DFT results

tetragonal Y2NiRu (P4/mmm) by DFT-r2SCAN => shear modulus 48.5 GPa, Young's modulus 125 GPa, Poisson ratio 0.29, density 7.20 g/cm³, hydrostatic bulk modulus 100 GPa, universal anisotropy index 0.13
C3H4BrN3O3Pb (Pna21) by r²SCAN+rVV10 => shear modulus 10.2 GPa, Young's modulus 27.1 GPa, Poisson ratio 0.33, density 3.78 g/cm³, hydrostatic bulk modulus 23.6 GPa, universal anisotropy index 1.8
hexagonal La2NiP2 (P6_3/mmc) by DFT-r2SCAN => shear modulus 47.8 GPa, Young's modulus 123 GPa, Poisson ratio 0.29, density 5.89 g/cm³, hydrostatic bulk modulus 96.1 GPa, universal anisotropy index 0.17
tetragonal Y2Ti2O5Te2 (I4/mmm) by r²SCAN+rVV10 => shear modulus 35.8 GPa, Young's modulus 89.7 GPa, Poisson ratio 0.25, density 5.14 g/cm³, hydrostatic bulk modulus 49.5 GPa, universal anisotropy index 2.2
tetragonal YTiAsO (P4/nmm) by DFT-r2SCAN => shear modulus 47.1 GPa, Young's modulus 121 GPa, Poisson ratio 0.29, density 5.42 g/cm³, hydrostatic bulk modulus 92.9 GPa, universal anisotropy index 0.28
rhombohedral tungsten diboride (R-3m) by DFT-r2SCAN => shear modulus 257 GPa, Young's modulus 610 GPa, Poisson ratio 0.18, density 11.9 g/cm³, hydrostatic bulk modulus 317 GPa, universal anisotropy index 0.62; vs experiment: WB2 (P63/mmc): bulk modulus 349 GPa (powder, ultrasonic); WB2 (hexagonal): density 12.75 g/cm³
hexagonal DyRh3Si2 (P6/mmm) by DFT-r2SCAN => shear modulus 111 GPa, Young's modulus 279 GPa, Poisson ratio 0.26, density 9.23 g/cm³, hydrostatic bulk modulus 191 GPa, universal anisotropy index 0.08
tetragonal Hf2CoCu (P4/mmm) by DFT-r2SCAN => shear modulus 63.5 GPa, Young's modulus 166 GPa, Poisson ratio 0.31, density 12.2 g/cm³, hydrostatic bulk modulus 142 GPa, universal anisotropy index 0.18
D03 YMg3 (Fm-3m) by DFT-r2SCAN => shear modulus 29.7 GPa, Young's modulus 72.3 GPa, Poisson ratio 0.22, density 2.75 g/cm³, hydrostatic bulk modulus 42.7 GPa, universal anisotropy index 1.6
La3Au2Ga4 (C2/m) by DFT-r2SCAN => shear modulus 41.0 GPa, Young's modulus 104 GPa, Poisson ratio 0.27, density 8.55 g/cm³, hydrostatic bulk modulus 71.2 GPa, universal anisotropy index 0.42
orthorhombic Mg5ZrPd6 (Immm) by DFT-r2SCAN => shear modulus 32.4 GPa, Young's modulus 88.3 GPa, Poisson ratio 0.36, density 7.21 g/cm³, hydrostatic bulk modulus 108 GPa, universal anisotropy index 2.6
tetragonal PdAu4Zn3 (I4/mmm) by DFT-r2SCAN => shear modulus 32.3 GPa, Young's modulus 90.3 GPa, Poisson ratio 0.40, density 14.4 g/cm³, hydrostatic bulk modulus 145 GPa, universal anisotropy index 1.2
orthorhombic thorium heptaphosphide (P2_12_12_1) by DFT-r2SCAN => shear modulus 47.2 GPa, Young's modulus 120 GPa, Poisson ratio 0.27, density 4.90 g/cm³, hydrostatic bulk modulus 84.9 GPa, universal anisotropy index 0.43
Mg3FeRh4 (Pmmm) by DFT-r2SCAN => shear modulus 76.0 GPa, Young's modulus 194 GPa, Poisson ratio 0.27, density 7.82 g/cm³, hydrostatic bulk modulus 143 GPa, universal anisotropy index 0.17
monoclinic Na3TbMo2O6 (C2/m) by r²SCAN+U => shear modulus 58.2 GPa, Young's modulus 147 GPa, Poisson ratio 0.26, density 5.75 g/cm³, hydrostatic bulk modulus 100 GPa, universal anisotropy index 0.21
tetragonal ordered In0.5Ga0.5Sn (P4/mmm) by DFT-r2SCAN => shear modulus 8.0 GPa, Young's modulus 22.6 GPa, Poisson ratio 0.42, density 7.06 g/cm³, hydrostatic bulk modulus 47.7 GPa, universal anisotropy index 1.3